Compound	Symmetry	Case	lab value	Functional	Volume [Å³ per atom]
SeAsPO6F2	P3, trigonal	-	-	SevenNet-l3i5+D3(BJ) (machine-learned potential)	14.0
ordered Mg0.25Zn0.75S0.75Te0.25	P3m1, trigonal	-	-	r2SCAN+rVV10	22.3
RbScO2	P63/mmc	at 3 GPa	RbScO2 (P63/mmc) at ambient pressure: volume 14.63 Å³/atom (diffraction)	BEEF-vdW	14.8
ordered GaAlTe1.5S1.5	Cm, monoclinic	-	-	r2SCAN+D3(BJ)	24.3